Calculated properties

According to r²SCAN, PbTiF6 (Fm-3m) (uniaxial strain ∥ [001]: +1.5%) (remark: without LO-TO splitting) has a highest phonon wavenumber at q = 0 (without LO–TO splitting) of 626 1/cm.
At the PET-OMat-S (machine-learned potential) level, Li2CdI4 (C2/m) (remark: without LO-TO splitting) shows a highest phonon wavenumber at q = 0 (without LO–TO splitting) of 291 1/cm.
At the GGA-PBEsol level, Mn2Fe4Al3In3 (I4/mmm) (remark: doubtful: it relaxed to a cell whose proportions differ from the given one's by over 8%; without LO-TO splitting) shows a highest phonon wavenumber at q = 0 (without LO–TO splitting) of 305 1/cm.
According to PET-OMAD-S (machine-learned potential), CuPt-ordered In2AsSb (R3m) (remark: without LO-TO splitting) has a highest phonon wavenumber at q = 0 (without LO–TO splitting) of 202 1/cm.
According to LDA, SnSe (P3m1) (on the lattice of GeSe) (remark: doubtful: it relaxed to a cell whose proportions differ from the given one's by over 8%; without LO-TO splitting) has a highest phonon wavenumber at q = 0 (without LO–TO splitting) of 130 1/cm.
According to rVV10, MnSnS4 (P2/m) (sheared by +1.5% between the [010] and [001] axes) (remark: without LO-TO splitting) has a highest phonon wavenumber at q = 0 (without LO–TO splitting) of 320 1/cm.
At the GGA-PBEsol level, SnSi7C8 (F-43m) (remark: without LO-TO splitting) shows a highest phonon wavenumber at q = 0 (without LO–TO splitting) of 830 1/cm.
According to GGA-PBEsol, Zn3SSeTe (Cm) (sheared by +3.38% between the [001] and [010] axes) (remark: without LO-TO splitting) has a highest phonon wavenumber at q = 0 (without LO–TO splitting) of 303 1/cm.
According to MACE-MPA-0 (machine-learned potential), LaCu2BiO2Se2 (P4mm) (+1.5% (100) biaxial strain, out-of-plane dimension fixed) (remark: without LO-TO splitting) has a highest phonon wavenumber at q = 0 (without LO–TO splitting) of 367 1/cm.
At the r2SCAN+D4 level, CdS (P4_2/mnm) (uniaxial strain ∥ [110]: -3.6%) (remark: without LO-TO splitting) shows a highest phonon wavenumber at q = 0 (without LO–TO splitting) of 319 1/cm. When CdS (F-43m) is measured, the highest zone-centre phonon is 246 cm⁻¹ (film, 4.1 nm, 100 K, in situ resonant Raman).
At the HSE level, Sc2TiGa (P4/mmm) (remark: without LO-TO splitting) shows a highest phonon wavenumber at q = 0 (without LO–TO splitting) of 242 1/cm.
At the r²SCAN level, Re2CoZn (P4mm) (remark: without LO-TO splitting) shows a highest phonon wavenumber at q = 0 (without LO–TO splitting) of 231 1/cm.